Simulation summary

| crystal | space group | case | functional | result | measured |
|---|---|---|---|---|---|
| SnCdO2Se | P4/mmm | - | PET-OMat-S (machine-learned potential) | elastic constant C44 19.25 GPa; Poisson's ratio ν_H in the Hill approximation 0.281; longitudinal sound velocity v_l (polycrystalline) 4.678 km s⁻¹; transverse sound velocity v_t of the polycrystalline aggregate 2.583 km s⁻¹; elastic-constant Debye temperature T_D 325.2 K | - |
| In3La | P4/mmm | on the lattice of Li3La | PBE | elastic constant C44 18.29 GPa; Poisson's ratio ν_H in the Hill approximation 0.302; longitudinal sound velocity v_l (polycrystalline) 3.444 km s⁻¹; transverse sound velocity v_t of the polycrystalline aggregate 1.836 km s⁻¹; elastic-constant Debye temperature T_D 203.9 K | unstrained In3La (Pm-3m): Debye temperature = 194 K (calorimetric, specific heat at 1.5-4.2 K) |
| Ga5P3As2 | R3m | - | GFN1-xTB (tight binding) | elastic constant C44 31.41 GPa | - |
| SnCdSSe | R3m | - | SevenNet-l3i5 (machine-learned potential) | elastic constant C44 21.28 GPa; Poisson's ratio ν_H in the Hill approximation 0.341; longitudinal sound velocity v_l (polycrystalline) 3.611 km s⁻¹; transverse sound velocity v_t of the polycrystalline aggregate 1.772 km s⁻¹; elastic-constant Debye temperature T_D 204.5 K | - |
| Ca3PbF8 | P4/mmm | - | PET-MAD-S 1.6 (machine-learned potential) | elastic constant C44 30.93 GPa; Poisson's ratio ν_H in the Hill approximation 0.302; longitudinal sound velocity v_l (polycrystalline) 5.330 km s⁻¹; transverse sound velocity v_t of the polycrystalline aggregate 2.839 km s⁻¹; elastic-constant Debye temperature T_D 387.8 K | - |
| RuHf3N4 | R-3m | - | PET-OMat-S (machine-learned potential) | elastic constant C44 176.5 GPa; Poisson's ratio ν_H in the Hill approximation 0.260; longitudinal sound velocity v_l (polycrystalline) 6.012 km s⁻¹; transverse sound velocity v_t of the polycrystalline aggregate 3.422 km s⁻¹; elastic-constant Debye temperature T_D 507.6 K | - |
| 1T-SnSe2 | P-3m1 | - | PET-OMAD-S+D3(BJ) (machine-learned potential) | elastic constant C44 15.42 GPa; Poisson's ratio ν_H in the Hill approximation 0.320 | - |
| AlCu2Co | R-3m | - | PET-OMat-S (machine-learned potential) | elastic constant C44 47.47 GPa; Poisson's ratio ν_H in the Hill approximation 0.348; longitudinal sound velocity v_l (polycrystalline) 5.308 km s⁻¹; transverse sound velocity v_t of the polycrystalline aggregate 2.562 km s⁻¹; elastic-constant Debye temperature T_D 370.5 K | - |
| Ag3Co3Sb2 | P4mm | - | PET-OMat-S (machine-learned potential) | elastic constant C44 19.14 GPa | - |
| ordered Ta0.625Nb0.375C | R3m | - | PET-OMAD-S (machine-learned potential) | elastic constant C44 192.5 GPa; Poisson's ratio ν_H in the Hill approximation 0.285; longitudinal sound velocity v_l (polycrystalline) 6.354 km s⁻¹; transverse sound velocity v_t of the polycrystalline aggregate 3.483 km s⁻¹; elastic-constant Debye temperature T_D 520.2 K | - |
| Ga2IrLi | Fm-3m | - | PBEsol | elastic constant C44 88.43 GPa; Poisson's ratio ν_H in the Hill approximation 0.358 | - |
| iridium (Ir) | - | - | r2SCAN | elastic constant C44 274.9 GPa; Poisson's ratio ν_H in the Hill approximation 0.239; longitudinal sound velocity v_l (polycrystalline) 5.583 km s⁻¹; transverse sound velocity v_t of the polycrystalline aggregate 3.268 km s⁻¹; elastic-constant Debye temperature T_D 444.4 K | C44 = 256 GPa (fcc, 298 K), Poisson's ratio = 0.26 (fcc, 298 K, annealed), longitudinal speed of sound = 5380 m/s, or 5.38 km/s (fcc, 293 K), transverse speed of sound = 3050 m/s (fcc), Debye temperature = 420 K (cubic) |
| ordered Mg0.5Zn0.5SnSb2 | I-4 | - | MACE-MPA-0 (machine-learned potential) | elastic constant C44 16.97 GPa | - |
| ZnB12C2 | R-3m | - | PET-OMAD-S (machine-learned potential) | elastic constant C44 135.8 GPa; Poisson's ratio ν_H in the Hill approximation 0.134; longitudinal sound velocity v_l (polycrystalline) 12.00 km s⁻¹; transverse sound velocity v_t of the polycrystalline aggregate 7.798 km s⁻¹; elastic-constant Debye temperature T_D 1289 K | - |
| ZrW2C3 | P-3m1 | - | PET-MAD-S 1.6 (machine-learned potential) | elastic constant C44 203.7 GPa | - |
| GaCo3N | Pm-3m | using the Cr3GaN cell parameters | PBEsol | elastic constant C44 75.74 GPa; maximum spin magnetic moment on a single atom 0.906 Bohr magnetons; Poisson's ratio ν_H in the Hill approximation 0.284; longitudinal sound velocity v_l (polycrystalline) 6.038 km s⁻¹; transverse sound velocity v_t of the polycrystalline aggregate 3.315 km s⁻¹; elastic-constant Debye temperature T_D 498.1 K | - |
| In2PtLi | Fm-3m | - | PBE | elastic constant C44 51.11 GPa; Poisson's ratio ν_H in the Hill approximation 0.341; longitudinal sound velocity v_l (polycrystalline) 3.522 km s⁻¹; transverse sound velocity v_t of the polycrystalline aggregate 1.731 km s⁻¹; elastic-constant Debye temperature T_D 220.5 K | - |
| AlMnMo | I4mm | - | PET-OMat-S (machine-learned potential) | elastic constant C44 115.1 GPa; Poisson's ratio ν_H in the Hill approximation 0.273; longitudinal sound velocity v_l (polycrystalline) 6.741 km s⁻¹; transverse sound velocity v_t of the polycrystalline aggregate 3.765 km s⁻¹; elastic-constant Debye temperature T_D 523.2 K | - |
| TaGeC2 | P63mc | - | PET-MAD-S 1.6 (machine-learned potential) | elastic constant C44 64.56 GPa; Poisson's ratio ν_H in the Hill approximation 0.266; longitudinal sound velocity v_l (polycrystalline) 5.875 km s⁻¹; transverse sound velocity v_t of the polycrystalline aggregate 3.319 km s⁻¹; elastic-constant Debye temperature T_D 465.0 K | - |
| MnV2RuO6 | R3 | - | PET-OMat-S (machine-learned potential) | elastic constant C44 70.69 GPa; Poisson's ratio ν_H in the Hill approximation 0.355; longitudinal sound velocity v_l (polycrystalline) 6.608 km s⁻¹; transverse sound velocity v_t of the polycrystalline aggregate 3.135 km s⁻¹; elastic-constant Debye temperature T_D 472.8 K | - |
| hcp Co | P63/mmc | - | PET-OMat-S (machine-learned potential) | elastic constant C44 80.29 GPa | C44 = 75.5 GPa (hexagonal, single crystal, adiabatic) |
| scandium tantalate (ScTaO4) | I41md | - | PET-OMat-S (machine-learned potential) | elastic constant C44 93.33 GPa; Poisson's ratio ν_H in the Hill approximation 0.297; longitudinal sound velocity v_l (polycrystalline) 6.895 km s⁻¹; transverse sound velocity v_t of the polycrystalline aggregate 3.707 km s⁻¹; elastic-constant Debye temperature T_D 535.8 K | - |
| AgNi | P63/mmc | - | EAM (force field) | elastic constant C44 28.47 GPa; Poisson's ratio ν_H in the Hill approximation 0.374; longitudinal sound velocity v_l (polycrystalline) 4.174 km s⁻¹; transverse sound velocity v_t of the polycrystalline aggregate 1.875 km s⁻¹; elastic-constant Debye temperature T_D 258.0 K | - |
| rock-salt CdTe | Fm-3m | - | PBEsol | elastic constant C44 15.20 GPa; Poisson's ratio ν_H in the Hill approximation 0.335; longitudinal sound velocity v_l (polycrystalline) 3.384 km s⁻¹; transverse sound velocity v_t of the polycrystalline aggregate 1.684 km s⁻¹; elastic-constant Debye temperature T_D 187.3 K | CdTe (F-43m): Poisson's ratio = 0.4, Debye temperature = 162 K; CdTe (zincblende, F-43m): longitudinal speed of sound = 3.35 km/s, transverse speed of sound = 1.7 km/s (300 K) |